## MgCu2SiS4 (space group No. 121), biaxially strained by +0.75% in the (001) plane
r2SCAN meta-GGA results
relative change in the (001) interplanar spacing: -0.975 %

## MgZnHg4Se4Te2 (space group Cm), at 4 GPa
PBE0 results
calculated band gap: 1.58 eV

## Rh2CuGa intermetallic (space group No. 225)
r2SCAN-L results
ΔE_f: -0.37 eV per atom

## Cd2HgZnTe4 (cadmium mercury zinc telluride) (space group No. 6)
DFT (PBEsol) results
transverse sound velocity v_t of the polycrystalline aggregate: 1.573 km s⁻¹
Debye temperature from elastic wave velocities: 164.6 K

## Cu2S3 (copper sulfide) (space group No. 43)
r2SCAN meta-GGA results
electron effective mass m*: 0.56 m0

## InAl4As4Sb (space group No. 44)
DFT-LDA results
hole effective mass (harmonic mean over directions): 0.185 m0

## C40 vanadium disilicide
HSE06 hybrid DFT results
remark: without LO-TO splitting
ω_max(Γ): 449 cm⁻¹

## NbO (space group Pm-3m)
LAK results
mean atomic volume: 12.9 Å3/atom
measured: volume 12.44 Å³/atom (diffraction)

## MoMnFeAl (space group P4mm), +3.6% biaxial strain in the (100) plane, other dimensions held
DFT (PBEsol) results
density of electronic states g(E) within roughly 0.2 eV on either side of the Fermi level: 0.482 states/eV per atom
avg. Fermi velocity v_F: 2.303 10⁵ m/s
ΔE vs. the undeformed cell: 48.48 meV atom⁻¹
direction-averaged in-plane stress σ_ip (positive for tension): 16.20 GPa

## Te2P2Se (space group R-3m)
DFT-LDA results
remark: doubtful: the gap is so narrow that the bands may be inverted
hole effective mass (harmonic mean over directions): 0.215 m0

## Sc2LiCuO4 (scandium lithium copper oxide) (space group No. 166), superlattice with 1/1 periodicity
SevenNet-0 (machine-learned potential) results
ΔE_f: -2.63 eV per atom

## Ba2AlNbO6 (barium aluminum niobate) (space group No. 225)
DFT (PBEsol) results
n_e − n_o: 0.000

## Sr2AuBiO6 (space group C2/m), +0.8% biaxial strain in the (010) plane
r2SCAN meta-GGA results
wavenumber of the lowest-lying optical phonon at the Brillouin zone centre (negative if imaginary): 81.30 cm⁻¹
mean clamped-ion dielectric constant: 4.951
static refractive index n(0) averaged over directions: 2.225

## BaSr2CaTe4 (barium strontium calcium telluride) (space group No. 10), biaxially strained by -0.5% in the (100) plane
DFT (PBEsol) results
mean atomic volume: 36.2 Å3/atom

## Na4Be4AsP3 (space group Imm2)
HSE06 hybrid DFT results
longitudinal sound velocity v_l (polycrystalline): 6.740 km s⁻¹
transverse sound velocity v_t of the polycrystalline aggregate: 4.145 km s⁻¹
Debye temperature from elastic wave velocities: 524.6 K

## Fe2Ga3 intermetallic (space group No. 164)
HSEsol results
net magnetization: 0.97 μB per atom

## Ta2W2Mo intermetallic (space group No. 107)
MACE-MPA-0 (machine-learned potential) results
ΔE_f: -0.13 eV per atom

## Ag5Sn (space group R32)
DFT (PBEsol) results
ΔE_f: -0.04 eV per atom

## AlN (aluminium nitride) (space group No. 160), uniaxial [0001] strain of -0.8%
vdW-DF-cx results
calculated band gap: 3.76 eV
measured: unstrained AlN (adamantine, P63mc): band gap 6.2 eV (300 K)

## AgCd2GaTe4 (space group I-42m), -0.5% biaxial strain in the (001) plane
DFT-LDA results
calculated band gap: 0.31 eV

## SrPt2ZnCd intermetallic (space group No. 119), with the lattice vectors of SrPt2ZnIn
r2SCAN+SOC results
density of electronic states g(E) within roughly 0.2 eV on either side of the Fermi level: 0.383 states/eV per atom

## Mg3Hf2TiIr3Al3 (space group No. 44), biaxially strained by +0.75% in the (001) plane
GLLB-SC results
calculated band gap: 1.52 eV

## TaNbP2 (space group Pmm2), -1.5% biaxial strain in the (010) plane
PET-OMat-S (machine-learned potential) results
mean atomic volume: 15.8 Å3/atom

## Hg3Be3Se4Te2 (space group No. 156)
PET-MAD-S 1.6 (machine-learned potential) results
wavenumber of the lowest-lying optical phonon at the Brillouin zone centre (negative if imaginary): 20.01 cm⁻¹